Q: What does PBE+D4 give for InGaTe2 [P-6m2]?
A: The volume is 32.5 Å³/atom.

Q: What does PET-OMat-S (machine-learned potential) give for CdMg₃O₄ [Cm]?
A: The shear modulus (Hill average) is 37.64 GPa, the Young's modulus (Hill average) is 101.0 GPa, the Poisson's ratio (Hill average) is 0.341, the longitudinal speed of sound in a polycrystal is 6.336 km/s, the transverse speed of sound in a polycrystal is 3.114 km/s and the elastic Debye temperature is 439.0 K.

Task: estimate the revPBE result for Cu3Cl2Br [Immm] (remark: without LO-TO splitting).
Answer: top optical phonon 153 cm-1

Task: estimate the DFT (PBEsol) result for In3AlP4 [P3m1].
Answer: bulk modulus 71 GPa

Task: estimate the HSEsol result for ScNbO₄ (scandium niobate) [Cmmm] (+1.2% shear strain between [100] and [001]).
Answer: calculated smallest direct gap 3.596 eV
When unstrained ScNbO4 (monoclinic wolframite-type, P2/c) is measured, the band gap is 4.8 eV (powder, UV-vis diffuse reflectance).

Q: What does PET-MAD-S 1.6 (machine-learned potential) give for AuCu₃Sn₄ [Pmma] (+1% biaxial strain in the (001) plane)?
A: The volume is 20.1 Å³/atom.

Task: estimate the revTPSS result for a two-dimensional structure of Hf₂Se₃S (+1.6% uniaxial strain along a shortest lattice vector).
Answer: ionization energy 5.69 eV

Task: estimate the PBE0@PBE result for LiCaHGeO₄ [P2₁].
Answer: calculated band gap 6.56 eV

Q: What does HSE06@PBE give for InGaO₃ [I4/mcm] (at 7.5 GPa)?
A: The calculated smallest direct gap is 1.954 eV.
When InGaO3 (β-Ga2O3 type, C2/m) at ambient pressure is measured, the band gap is 3.3 eV (approximate).

Task: estimate the HSEsol result for Mg₂CrSeO₈ [Amm2].
Answer: calculated smallest direct gap 3.825 eV

Q: What does DFT (PBE) give for ScGaO3 [C2/m] (-3% uniaxial strain along [100], other dimensions held)?
A: The calculated smallest direct gap is 3.688 eV.

Task: estimate the r2SCAN meta-GGA result for Ti2ZrVSi4 [Pmmm] (on the lattice of Ti2TaVSi4).
Answer: calculated band gap 0.00 eV

Task: estimate the DFT (PBE) result for Fe₂GaN₃ [Imm2].
Answer: volume 10.3 Å³/atom

Task: estimate the RPBE result for CuO (cupric oxide) [P4₂/mmc].
Answer: elastic Debye temperature 288.4 K
As measured, CuO (C2/c) has a Debye temperature of 390 K (calorimetric, low-temperature heat capacity).

Q: What does DFT (PBE) give for Sr₂Pd₂NiBi₄ [I4/mmm]?
A: The energy of formation is -0.52 eV/atom.

Q: What does DFT (PBEsol) give for Sr₄RhSbO₈ [C2/m] (+1.5% uniaxial strain along [010]) (remark: doubtful)?
A: The density of states within about 0.4 eV of the Fermi level is 0.132 states/eV per atom.